First-principles data

Mn4C [Pm-3m] by r2SCAN => ρ_calc 6.306 g/cm3, ⟨dNN⟩ 2.132 Å, lattice constant a 3.937 Å, mean bond length between the C site and its 6 nearest neighbours 1.969 Å [lab value: a = 3.873 Å (X-ray powder diffraction)]
TiWSe4 [P2/m] by r²SCAN+rVV10 => ρ_calc 7.167 g/cm3, ⟨dNN⟩ 2.541 Å, lattice constant a 5.929 Å, cell parameter along the b axis 3.429 Å, c 6.241 Å, β (conventional cell) 90.04 deg
Rh2CoGe [I4/mmm] by PBEsol => ρ_calc 10.91 g/cm3, ⟨dNN⟩ 2.582 Å, lattice constant a 3.883 Å, c 6.807 Å, mean bond length between the Ge site and its 12 nearest neighbours 2.637 Å
TaMn2P2 [I4/mmm] by PBEsol => ρ_calc 9.567 g/cm3, ⟨dNN⟩ 2.304 Å, lattice constant a 3.731 Å, c 8.799 Å, mean bond length between the Ta site and its 16 nearest neighbours 2.871 Å
Rb2InAuH6 [I4/mmm] by PBEsol => ρ_calc 5.763 g/cm3, ⟨dNN⟩ 2.063 Å, lattice constant a 5.636 Å, c 8.868 Å, mean bond length between the In site and its 2 nearest neighbours 1.999 Å
SnAl2GeP4 [Amm2], Amm2 order with 100% unlike pairs by r2SCAN => ρ_calc 3.608 g/cm3, ⟨dNN⟩ 2.392 Å, lattice constant a 7.764 Å, cell parameter along the b axis 9.061 Å, c 9.661 Å
Cu2MgCl4 [Ama2] by PBEsol => ρ_calc 3.214 g/cm3, ⟨dNN⟩ 2.278 Å, lattice constant a 7.675 Å, cell parameter along the b axis 7.496 Å, c 10.53 Å
Ni2Cu2InSb [P-6m2] by r2SCAN => ρ_calc 9.284 g/cm3, ⟨dNN⟩ 2.529 Å, lattice constant a 4.357 Å, c 5.233 Å, mean bond length between the Sb site and its 11 nearest neighbours 2.716 Å
NbCrW [P-4m2] by r2SCAN => ρ_calc 11.64 g/cm3, ⟨dNN⟩ 2.593 Å, lattice constant a 5.135 Å, c 7.111 Å, mean bond length between the Nb site and its 16 nearest neighbours 3.024 Å
Li3AgH4Se4 [P2] by HSE06 => ρ_calc 3.271 g/cm3, ⟨dNN⟩ 1.856 Å, lattice constant a 5.981 Å, cell parameter along the b axis 5.942 Å, c 6.413 Å, β (conventional cell) 92.30 deg
CoIrSi [P6_3/mmc] by r2SCAN => ρ_calc 12.94 g/cm3, ⟨dNN⟩ 2.395 Å, lattice constant a 3.939 Å, c 5.332 Å, mean bond length between the Ir site and its 14 nearest neighbours 2.640 Å
Ge3S2Se2Te2 [P3m1] by r²SCAN+D3(BJ) => ρ_calc 5.554 g/cm3, ⟨dNN⟩ 2.582 Å, lattice constant a 3.521 Å, c 19.35 Å, mean bond length between the Ge site and its 6 nearest neighbours 2.643 Å
Ag2CeN2 [P-3m1] by r2SCAN => ρ_calc 8.434 g/cm3, ⟨dNN⟩ 2.411 Å, lattice constant a 3.630 Å, c 6.621 Å, mean bond length between the Ag site and its 7 nearest neighbours 2.671 Å
Hf5Fe4Au [P4/mmm] by PBEsol => ρ_calc 13.91 g/cm3, ⟨dNN⟩ 2.706 Å, lattice constant a 3.082 Å, c 16.50 Å, average first-shell bond length around the Hf site 2.680 Å
ZrFe2Sb [P6_3/mmc] by r2SCAN (remark: not the ground state) => ρ_calc 7.957 g/cm3, ⟨dNN⟩ 2.582 Å, lattice constant a 4.401 Å, c 8.080 Å, mean bond length between the Fe site and its 11 nearest neighbours 2.794 Å
Y4SiGeSe2 [Cmmm] by r2SCAN => ρ_calc 5.185 g/cm3, ⟨dNN⟩ 2.898 Å, lattice constant a 8.239 Å, cell parameter along the b axis 11.60 Å, c 4.117 Å, mean bond length between the Se site and its 6 nearest neighbours 2.908 Å
Ta7V [Pmmm] by r2SCAN => ρ_calc 15.58 g/cm3, ⟨dNN⟩ 2.791 Å, lattice constant a 3.268 Å, cell parameter along the b axis 4.646 Å, c 9.247 Å, mean bond length between the V site and its 8 nearest neighbours 2.787 Å
D03 Fe3Si, +2.4% [001] uniaxial strain by PBEsol => ρ_calc 7.643 g/cm3, ⟨dNN⟩ 2.399 Å, distance from iron to the closest atom in its first coordination shell 2.399 Å, distance from iron to the furthest atom in its first coordination sphere 2.399 Å, mean lateral strain ε_lat -0.879 % [lab value: unstrained Fe3Si (Fm-3m): density = 7.191 g/cm³ (single crystal, 293 K)]
SnPb3 [Pmmn] by r2SCAN => ρ_calc 7.622 g/cm3, ⟨dNN⟩ 2.932 Å, lattice constant a 4.839 Å, cell parameter along the b axis 9.729 Å, c 6.851 Å, mean bond length between the Sn site and its 4 nearest neighbours 2.936 Å
Zr12ScAl5N6 [P-62m] by r2SCAN => ρ_calc 5.629 g/cm3, ⟨dNN⟩ 2.453 Å, lattice constant a 5.618 Å, c 14.66 Å, mean bond length between the Sc site and its 12 nearest neighbours 3.169 Å
VMo5N3 [P3m1] by r2SCAN => ρ_calc 9.017 g/cm3, ⟨dNN⟩ 2.112 Å, lattice constant a 2.870 Å, c 14.78 Å, mean bond length between the V site and its 3 nearest neighbours 2.014 Å
YAlTa2O8 [P2] by r2SCAN => ρ_calc 7.292 g/cm3, ⟨dNN⟩ 1.939 Å, lattice constant a 4.795 Å, cell parameter along the b axis 5.648 Å, c 5.095 Å, β (conventional cell) 91.44 deg
Ga4SeTe5 [Imm2] by PBEsol => ρ_calc 6.593 g/cm3, ⟨dNN⟩ 2.834 Å, lattice constant a 4.043 Å, cell parameter along the b axis 5.936 Å, c 20.90 Å, mean bond length between the Ga site and its 6 nearest neighbours 2.897 Å
Ag2AuIn [P4/mmm] by r2SCAN => ρ_calc 11.91 g/cm3, ⟨dNN⟩ 2.908 Å, lattice constant a 4.112 Å, c 4.351 Å, mean bond length between the Ag site and its 12 nearest neighbours 2.965 Å
CaMn2N3 [Cmcm] by r2SCAN => ρ_calc 4.147 g/cm3, ⟨dNN⟩ 1.959 Å, lattice constant a 7.262 Å, cell parameter along the b axis 9.111 Å, c 4.647 Å, mean bond length between the Ca site and its 18 nearest neighbours 3.074 Å
Hg4CdSe4Te [Imm2] by r2SCAN => ρ_calc 7.344 g/cm3, ⟨dNN⟩ 2.697 Å, lattice constant a 4.446 Å, cell parameter along the b axis 4.446 Å, c 31.08 Å, mean bond length between the Cd site and its 4 nearest neighbours 2.743 Å
MgRh4Ga3 [Cmmm] by r2SCAN => ρ_calc 9.755 g/cm3, ⟨dNN⟩ 2.595 Å, lattice constant a 6.040 Å, cell parameter along the b axis 12.06 Å, c 3.014 Å, mean bond length between the Ga site and its 8 nearest neighbours 2.594 Å
Rb2LiScH6 [Fm-3m] by PBEsol => ρ_calc 2.598 g/cm3, ⟨dNN⟩ 2.217 Å, lattice constant a 8.364 Å, mean bond length between the Sc site and its 4 nearest neighbours 2.011 Å
BaSn2Te3 [P-3m1], P3m1 site ordering, fraction of unlike pairs = 33% by HSE06 => ρ_calc 5.838 g/cm3, ⟨dNN⟩ 3.264 Å, lattice constant a 4.647 Å, c 23.05 Å
Mn3CoPtNi5 [Pm] by PBEsol => ρ_calc 10.22 g/cm3, ⟨dNN⟩ 2.472 Å, lattice constant a 6.187 Å, cell parameter along the b axis 2.601 Å, c 7.414 Å, β (conventional cell) 104.1 deg
InGa3N3As [R3m] by r2SCAN => ρ_calc 6.072 g/cm3, ⟨dNN⟩ 2.040 Å, lattice constant a 3.146 Å, c 42.21 Å, mean bond length between the N site and its 4 nearest neighbours 1.962 Å
Hf2TaZrS8 [P3m1] by r²SCAN+rVV10 => ρ_calc 5.645 g/cm3, ⟨dNN⟩ 2.529 Å, lattice constant a 3.576 Å, c 23.52 Å, mean bond length between the Zr site and its 6 nearest neighbours 2.546 Å